Computed values

1T-S2Ta, ultrathin sheet, layer count 1 by PBE+D3(BJ) -> mean distance to the nearest neighbour 2.471 Å, height between the outermost atoms 3.083 Å, lattice constant a 3.344 Å
indium copper oxide (InCu3O2) (No. 166) by MACE-MPA-0 (machine-learned potential) -> volume 16.0 Å³/atom
intermetallic TiNiGa (No. 189) by PET-OMat-S (machine-learned potential) -> volume 13.9 Å³/atom [measured: volume 14.08 Å³/atom (diffraction)]
ordered AlTa0.5Nb0.5N2O (No. 1), silicon replacing nitrogen (site 3 of 4), substitution level 1/12 by GGA-PBE (remark: doubtful: it includes the strain energy of another functional's geometry) -> substitution energy 4.89 eV
ordered Sn0.75Ge0.25Te0.75S0.25Se, ultrathin sheet by PET-OMat-S (machine-learned potential) -> formation energy -0.17 eV/atom
(11-20)-oriented CCdSiTe surface (No. 156), 5.8 Å thick film by GGA-PBEsol -> mean distance to the nearest neighbour 2.070 Å, distance between the film's outermost nuclei 4.235 Å, shortest distance between two atoms 1.739 Å
manganese nitride (Mn4N) (No. 221) by r²SCAN -> density of states within about 0.4 eV of the Fermi level 0.760 states/eV per atom, spin polarisation near the Fermi level -51.96 %, largest spin moment on one atom 3.931 μB [measured: ordered moment 3.53 μB (ε, for Mn, 300 K, corner site Mn I (0,0,0), neutron diffraction)]
lithium iron phosphide (LiFeP) (No. 129) by GGA-PBE -> formation energy -0.66 eV/atom
ordered Bi4Te2.5Se0.5 (No. 10) by PET-OMAD-S+D3(BJ) (machine-learned potential) -> formation energy -0.19 eV/atom
tantalum tungsten molybdenum phosphide (TaWMo2P4) (No. 38), neutral molybdenum monovacancy (site 2 of 2), 24-atom simulation cell, with respect to the elemental phases by PET-OMat-S (machine-learned potential) -> formation energy 2.33 eV
(001)-oriented monoclinic Ag2CO3 surface, 5.0 Å thick film by LAK (remark: doubtful: it includes the strain energy of another functional's geometry) -> surface energy 0.56 J/m2
Zn2InAl3O8 (P1), F substituting for O (site 1 of 8), 1 in 16 by SevenNet-0 (machine-learned potential) -> substitution energy 0.08 eV
WMoSe4 (P-6m2), In substituting for W, 1 in 4 by rev-vdW-DF2 -> substitution energy 4.24 eV
(10-10)-oriented intermetallic Al2Cu surface (No. 164), 14.7 Å thick film by r²SCAN (remark: doubtful: it includes the strain energy of another functional's geometry) -> surface energy 1.24 J/m2
intermetallic ZrNi4Zn (No. 216), hafnium replacing zirconium, substitution level 1/4 by GGA-PBE -> density of states within about 0.4 eV of the Fermi level 0.682 states/eV per atom
C, phosphorus substitutional in a sheet, doped with 3.12% phosphorus by rSCAN -> net spin moment of the cell 1 μB, largest spin moment on one atom 0.071 μB
zirconium tantalum carbide (Zr2Ta5C7) (No. 2), tungsten replacing tantalum (site 1 of 3), substitution level 1/10 by GGA-PBE -> density of states within about 0.4 eV of the Fermi level 0.296 states/eV per atom
iridium molybdenum oxide (IrMoO5) (No. 38) by GGA-PBEsol -> theoretical band gap 0.00 eV
ordered Ga0.5Al0.5As0.5P0.5 (No. 24) by GW (G0W0 from PBE) -> theoretical band gap 1.94 eV
RuRh (R-3m) by MACE-MPA-0 (machine-learned potential) -> volume 14.1 Å³/atom
(100)-oriented intermetallic RuCuAl4 surface (No. 97), 11.9 Å thick film by GGA-PBEsol -> surface energy 1.84 J/m2
Zr4AlPb (P-6m2), (11-20) surface, 10.0 Å film by SevenNet-0 (machine-learned potential) -> surface energy 1.05 J/m2
CsRbSnBr6 (F-43m) by MACE-MPA-0 (machine-learned potential) -> formation energy -1.41 eV/atom
hafnium tungsten molybdenum nitride (Hf5WMo2N8) (No. 6) by LDA -> density 13.36 g/cm³, mean distance to the nearest neighbour 2.184 Å, lattice constant a 5.099 Å, lattice constant b 5.698 Å, lattice constant c 5.906 Å, β of the conventional cell 90.11 °
zirconium tin selenide (ZrSnSe4) (No. 10), ultrathin sheet, 2-layer stack by LDA -> work function 6.16 eV
silver copper aluminum oxide (AgCu2Al3O6) (No. 12) by MACE-MPA-0 (machine-learned potential) -> bulk modulus 160 GPa
ordered ThAs0.25P0.75 (No. 229), tin replacing arsenic, substitution level 1/4 by GGA-PBEsol -> density of states within about 0.4 eV of the Fermi level 0.719 states/eV per atom
titanium niobium aluminum carbide (Ti3Nb3Al2C4) (No. 164), indium replacing aluminum, doped with 16.7% indium by GGA-PBEsol -> lattice constant a 3.084 Å, lattice constant c 18.87 Å, mean distance from the doped site to its 12 nearest neighbours 3.007 Å, change in volume per atom 0.867 %
CGa2S (No. 160), neutral gallium monovacancy (4-fold site), 28-site supercell by GGA-PBEsol -> largest shift of a host atom 0.344 Å
B2CS (No. 160), neutral sulfur monovacancy, 28-atom simulation cell, with respect to the elemental phases by SevenNet-0 (machine-learned potential) -> formation energy 1.75 eV
1T-Se2Ti by LDA -> density of states within about 0.2 eV of the Fermi level 0.328 states/eV per atom, mean Fermi velocity 4.258 10⁵ m/s
Cs2PO3F (Pnma) by LAK (remark: doubtful) -> hole mass (harmonic mean over directions) 6.687 m_e